First-principles data

AlMn3C (space group Pm-3m) by revPBE (remark: without LO-TO splitting) → highest Γ-point phonon frequency 713 cm^-1
AlIn3P4 (space group R3m), (0001) in-plane biaxial strain of -2% by DFT (PBEsol) → lattice parameter a 4.002 Å, unit-cell parameter c 40.53 Å, calculated density 4.390 g/cm3, mean nearest-neighbor separation 2.451 Å, minimum first-shell coordination distance d_min of P 2.355 Å, longest P–neighbour distance in the first coordination sphere 2.549 Å
Na2O (space group Pn-3m) by DFT (PBEsol) → elastic stiffness constant C11 27.71 GPa, elastic stiffness constant C12 32.19 GPa, elastic stiffness constant C44 14.30 GPa
Ta2NbO6 (space group P-3m1) by MACE-MPA-0 (machine-learned potential) (remark: doubtful: it relaxed to a cell whose proportions differ from the given one's by over 8%) → bulk modulus 297 GPa
Sc2GaN3 (space group P-6m2) by DFT (PBEsol) → arithmetic mean of the Voigt and Reuss shear moduli 71.87 GPa, VRH Young's modulus 189.2 GPa, Poisson's ratio (Hill) 0.317, polycrystalline longitudinal sound velocity 7.726 km s⁻¹, aggregate shear-wave velocity VS 4.003 km s⁻¹
AlGa3N4 (space group Pm), 16 GPa by DFT-LDA → hole effective mass (harmonic mean over directions) 0.645 mₑ
Mo2Ti (space group Fmmm), +2% [010] uniaxial strain by PET-OMAD-S (machine-learned potential) → average volume per atom 15.5 Å3/atom
NbZrCrN3 (space group I4mm), -0.5% biaxial strain in the (001) plane by DFT (PBE) → lattice parameter a 3.126 Å, unit-cell parameter c 13.24 Å, calculated density 7.136 g/cm3, mean nearest-neighbor separation 2.091 Å, minimum first-shell coordination distance d_min of Zr 2.117 Å, longest Zr–neighbour distance in the first coordination sphere 2.337 Å
RuSrO3 (space group I4/mcm) by WC → density of states N(E) averaged over approximately EF ± 0.2 eV 0.533 states/eV per atom, spin polarization near the Fermi level -19.39 %, largest on-site spin moment 1.057 μ_B; vs measured: RuSrO3 (Pnma): ordered moment 1.4 μB (for Ru, at a low temperature, by neutron diffraction, on a powder)
GaScTe3 (space group P3m1) by r2SCAN+D3(BJ) → calculated density 5.186 g/cm3, mean nearest-neighbor separation 2.747 Å, lattice parameter a 4.158 Å, unit-cell parameter c 10.64 Å, mean bond length between the Ga site and its 6 nearest neighbours 2.868 Å
SiC (space group P-6m2) by DFT (PBE) (remark: doubtful: it includes the strain energy of another functional's geometry) → heat of formation 1.03 eV per atom; vs measured: SiC (phase not stated): formation enthalpy -65.3 kJ/mol (298 K, marked uncertain)
anatase TiO2 (space group I41/amd), shear strain of +1.5% between the [110] and [001] directions by DFT (PBEsol) (remark: without LO-TO splitting) → highest Γ-point phonon frequency 622 cm^-1; vs measured: unstrained TiO2 (anatase, I41/amd): highest zone-centre phonon 639 cm⁻¹ (powder, Raman)
Ni2NCl (space group P-4m2) by DFT (PBEsol) → calculated density 5.573 g/cm3, mean nearest-neighbor separation 1.959 Å, lattice parameter a 2.925 Å, unit-cell parameter c 5.812 Å, mean bond length between the Ni site and its 2 nearest neighbours 1.844 Å
HfSn2Se6, sheet by DFT (PBEsol) → electron affinity 5.77 eV
wurtzite GaSb (space group P63mc) by r2SCAN meta-GGA → average volume per atom 28.7 Å3/atom
Sn2AuPd (space group P-3m1), +1.5% uniaxial deformation along [0001], cell otherwise fixed by rSCAN → density of states N(E) averaged over approximately EF ± 0.2 eV 0.352 states/eV per atom, average electron speed at the Fermi level 9.563 10⁵ m/s
Cd2AsCl (space group R3m), (0001) in-plane biaxial strain of +2.4% by WC → average volume per atom 28.4 Å3/atom
Al3BP2As2 (space group Pmm2) by DFT (PBE) → theoretical band gap 0.68 eV
KF (space group Fm-3m) by r2SCAN+rVV10 → theoretical band gap 6.92 eV; vs measured: band gap 10.8 eV (rock salt, mostly low-temperature values)
Na2GeO3 (space group Cmc21) by PBE+D3 → hole effective mass (harmonic mean over directions) 3.315 mₑ
Si3C2Ge (space group P3m1) by DFT-LDA → average volume per atom 12.6 Å3/atom
BiTiSr2O6 (space group P4/mmm), using the Sr2TiNbO6 cell parameters by DFT (PBEsol) → mean nearest-neighbor separation 2.088 Å, mean bond length between the Bi site and its 6 nearest neighbours 2.054 Å
ScGe2SbTe5 (space group P3m1), (0001) in-plane biaxial strain of +3% by HSE06 hybrid DFT (remark: doubtful: the step to a band edge, which was taken from another method's bands, may not hold here) → theoretical min. direct gap 0.589 eV
TiBaO3 (space group Amm2) by r2SCAN meta-GGA → theoretical min. direct gap 2.953 eV; vs measured: TiBaO3 (tetragonal, P4mm): smallest direct gap 3.05 eV (single crystal, 298 K, from k^2 extrapolation, optical absorption edge)
Cs2NaFeF6 (space group Fm-3m) by DFT-LDA → total magnetic moment per atom 0.50 Bohr magnetons per atom
Co3Ni2Si10 (space group C2/m), -2.4% biaxial strain in the (001) plane by MACE-MPA-0 (machine-learned potential) → average volume per atom 12.8 Å3/atom
Ti2Mo2CN (space group Pm) by MS2 → density of states N(E) averaged over approximately EF ± 0.2 eV 0.556 states/eV per atom
Hf2ZrVS8 (space group P-3m1) by DFT-LDA → total magnetic moment per atom 0.09 Bohr magnetons per atom
β-Ge3N4 (space group P63/m), (0001)-plane biaxial strain: +2%, cell clamped out of plane by DFT (PBE) → average in-plane stress (tensile positive) 7.824 GPa
Zn2CaLi (space group F-43m) by MACE-MPA-0 (machine-learned potential) → heat of formation -0.16 eV per atom
Zn9Co2K (space group P6/mmm), 6 GPa by r2SCAN meta-GGA → average volume per atom 14.3 Å3/atom
VTiS4 (space group P-3m1) by PBE+D3(BJ) → heat of formation -1.18 eV per atom